First-principles data

At the r2SCAN+rVV10 level, hexagonal perovskite rubidium cobalt trichloride (space group P63/mmc) shows a largest spin moment on one atom of 2.636 μB. When it is measured, the ordered moment is 3.19 μB (for Co, give or take 0.14, the moment's component along c, at 1.5 K, by neutron diffraction, on a powder). At the r2SCAN+rVV10 level, Fe replacing Nb in MoNbSe2Te2 (space group P-6m2) (1 in 4) (remark: doubtful: a missing or small moment may come from starting with too little spin, or none) shows a mean distance from the doped site to its 6 nearest neighbours of 2.484 Å and a change in volume per atom of -1.636 %. According to DFT (PBEsol), Pt replacing Cu in SnCu3 (space group P63/mmc) (8.33% Pt) has a density of states within about 0.4 eV of the Fermi level of 0.312 states/eV per atom. According to SOGGA, a neutral Cu vacancy defect in Cu4Pd4Pt (space group I4/mmm) (27-atom cell, from the pure elements) (remark: doubtful: it includes the strain energy of another functional's geometry) has a formation energy of 1.9 eV. At the rVV10 level, Sb replacing Sn (site 2 of 4) in Sn4VS3Se7 (space group P3m1) (1 in 12) shows a substitution energy of 0.6 eV. According to hybrid DFT (HSE06), a (110)-oriented surface of CoRuSc2 (space group P4/mmm) (4.4 Å film) has a density of states within about 0.2 eV of the Fermi level of 0.436 states/eV per atom and a spin polarisation near the Fermi level of -1.52 %. At the r2SCAN+SOC level, a neutral Ag-on-Ir antisite (14-fold site) in Sc4Ir3Ag (space group R-3m) (32-atom cell, from the pure elements) (remark: doubtful: it includes the strain energy of another functional's geometry) shows a formation energy of 1.6 eV. According to DFT (PBEsol), the (100) surface of SrO2 (space group Immm) (10.5 Å film) has a surface energy of 0.8 J/m2. According to DFT (PBEsol), ZnAgPdBa (space group R3m) has a volume of 24 Å³/atom. According to r2SCAN+SOC, Sc replacing Ti (site 2 of 3) in AlCu2Ti (space group P4mm) (1 in 12) (remark: doubtful: it includes the strain energy of another functional's geometry) has a substitution energy of 0.3 eV. According to DFT (LDA), a neutral W vacancy defect (next to 2 S and 4 Se) in W3TaS5Se3 (space group Pm) (24-atom cell) (remark: doubtful: the average over energy may be far from the value at the Fermi level itself, and can even change the other way) has a density of states within about 0.4 eV of the Fermi level of 0.161 states/eV per atom. At the BLYP level, the (110) surface of CaRhN (space group P4/mmm) (12.6 Å film) shows a calculated band gap of 0.0 eV.